Computed values

We ran PET-OMat-S (machine-learned potential) on Zn2CrWN4 (P3m1, #156) (1 + 1 superlattice) and found that its Debye temperature derived from elastic moduli is 532.2 K. When MnFeB (P4/mbm) (1 + 1 superlattice) is calculated with r2SCAN, the net magnetic moment μ is 1.38 Bohr magnetons per atom. We ran HSE06 on YLuBiO2 (Cmmm, #65) (1 + 1 superlattice) (remark: doubtful: it includes the strain energy of another functional's geometry) and found that its formation energy per atom is -2.84 eV/atom. When zinc cyanamide (R-3m, #166) is calculated with mTASK, the calculated VBM–CBM gap is 3.38 eV. As measured, ZnCN2 (I-42d) has a band gap of 4.32 eV (indirect gap).